Calculated properties

| Formula | Space group | System | observed | Theory | Remark | Result |
|---|---|---|---|---|---|---|
| Na₃AuC₄N₄ | No. 161 | - | - | PET-OMat-S (machine-learned potential) | - | mean atomic volume 17.1 Å³/atom |
| NaCrTiS₄ | No. 8 | at 5 GPa | - | LDA | - | net spin moment 0.43 μB/atom |
| cubic copper nitride | - | -1.5% uniaxial strain parallel to [111] | - | AM05 | - | frequency of the lowest Γ-point optical mode (negative values denote imaginary frequencies) 87.47 1/cm |
| In₂Ga₃N₂As₃ | No. 44 | - | - | LDA | doubtful: it includes the strain energy of another functional's geometry | heat of formation -0.12 eV/atom |
| K₂SeI₄ | No. 139 | [001], [110] shear strain component = +2.25% | - | r2SCAN-L | - | E_strain 0.266 meV per atom; shear stress 0.085 GPa |
| indium (In) | No. 139 | +0.8% uniaxial strain parallel to [110] | unstrained In (I4/mmm): plasma energy 10.9 eV (unrestricted Drude plus two-Lorentz fit) | PBEsol | - | electronic density of states near the Fermi level (within about 0.2 eV) 0.419 states/eV per atom; mean carrier speed at the Fermi energy 15.84 10⁵ m/s; intraband plasma frequency ω_p (isotropic average) 10.48 eV; direction-averaged ρλ 7.368 10⁻¹⁶ Ω m²; E_strain 0.293 meV per atom; axial stress under uniaxial loading (tensile positive) 0.375 GPa |
| FeInAl₂ | No. 139 | - | - | LDA | - | theoretical bandgap 0.00 eV |
| MnPt₂Ni₂ | No. 12 | - | - | HISS | - | theoretical bandgap 0.00 eV |